[r²SCAN+D4] Zn4Hg4S7Se in P3m1, -4.5% uniaxial strain along [0001], other dimensions held (remark: doubtful: it includes the strain energy of another functional's geometry): energy difference ΔE with respect to the unstrained lattice = 1.641 meV per atom
[PBE+D3(BJ)] Se in P3121: calculated min. direct gap = 0.508 eV; vs experiment: smallest direct gap 1.95 eV (at an unstated temperature)
[DFT-PBEsol] rock salt LiH: static dielectric constant = 14.2; vs experiment: static permittivity 12.9 (298 K, 7Li isotope)
[PET-OMat-S (machine-learned potential)] CoMnPI in P3m1 (remark: without LO-TO splitting): highest phonon wavenumber at q = 0 (without LO–TO splitting) = 330 cm⁻¹
[DFT (LDA)] wurtzite AlAs in P63mc: volume = 22.3 A^3/atom; vs experiment: AlAs (F-43m): volume 22.67 Å³/atom (diffraction)
[DFT-PBE] Ni2Co3Si10 in C2/m, +1% uniaxial strain along [010]: mean density of states in a window of roughly ±0.4 eV centred on E_F = 0.224 states/eV per atom, energy difference ΔE with respect to the unstrained lattice = 0.804 meV per atom, applied uniaxial stress (σ > 0 for tension) = 2.009 GPa
[DFT-PBE] AlYO3 in R-3c, +1% biaxial strain in the (0001) plane: strain component in the direction normal to (0001) = -0.464 %
[DFT (LDA)] Mn3O4 in I41/amd (remark: not the ground state; doubtful: it relaxed to a cell whose proportions differ from the given one's by over 8%): net magnetic moment μ = 1.29 μB/atom; vs experiment: saturation moment per atom 0.264 μB (body-centred tetragonal, 0 K)
[PBE+D3(BJ)] InGa3Se2S2 in P3m1, +3% uniaxial strain along [1-100]: volume = 24.6 A^3/atom
[PET-OMAD-S (machine-learned potential)] HgCdSSe in P3m1, -2% biaxial strain in the (0001) plane: volume = 26.1 A^3/atom
[DFT-PBE] GaAlIn2O6 in R3, +2.4% biaxial strain in the (0001) plane: strain component in the direction normal to (0001) = -1.872 %
[SevenNet-l3i5 (machine-learned potential)] chalcopyrite SnZnAs2: stiffness matrix element C44 = 22.55 GPa, ν_H = 0.340, longitudinal acoustic velocity (polycrystalline average) = 3.749 km/s, v_t (polycrystal) = 1.847 km/s, Θ_D (elastic) = 207.3 K; vs experiment: transverse speed of sound 2.49 km/s, Debye temperature 271 K (chalcopyrite)
[PBE+U] V3Li4SbO8 in C2/m: net magnetic moment μ = 0.12 μB/atom
[DFT-PBE] ZnBaAsF in P4/nmm: stiffness matrix element C33 = 67.75 GPa, stiffness matrix element C44 = 19.93 GPa, ν_H = 0.292, longitudinal acoustic velocity (polycrystalline average) = 3.787 km/s, v_t (polycrystal) = 2.052 km/s, Θ_D (elastic) = 243.6 K; vs experiment: Debye temperature 292 K (polycrystal, calorimetric, T^3 term of the low-temperature specific heat)
[AM05] Na3SbS4 in I-43m: direction-averaged hole mass m_h (harmonic mean) = 0.941 m0
[optB88-vdW] ZrSSe, two-dimensional crystal: direction-averaged hole mass m_h (harmonic mean) = 0.213 m0